Calculated properties

* AuAg3 (I4/mmm), -2% biaxial strain in the (001) plane: HSE atomic volume 17 Å3/atom
* Sn5GeSi3C (Cm), at 0.5 GPa: optB88-vdW atomic volume 26 Å3/atom
* orthorhombic CaLaCu (Cmcm, #63): r2SCAN+rVV10 atomic volume 30 Å3/atom
* LiBeP (P-6m2): MS2 atomic volume 12 Å3/atom [experimental value: LiBeP (P4/nmm): volume = 13.15 Å³/atom (diffraction)]
* trigonal TiSnPtSe₆ (P312, #149), under 6 GPa pressure: rVV10 atomic volume 22 Å3/atom
* trigonal In₆As₅N (P31m, #157), -0.5% biaxial strain parallel to (10-10): GFN1-xTB (tight binding) atomic volume 25 Å3/atom
* tetragonal SrRu₂SiAs (I4mm, #107): DFT-LDA atomic volume 18 Å3/atom
* VMo2 (I4/mmm): HSE atomic volume 15 Å3/atom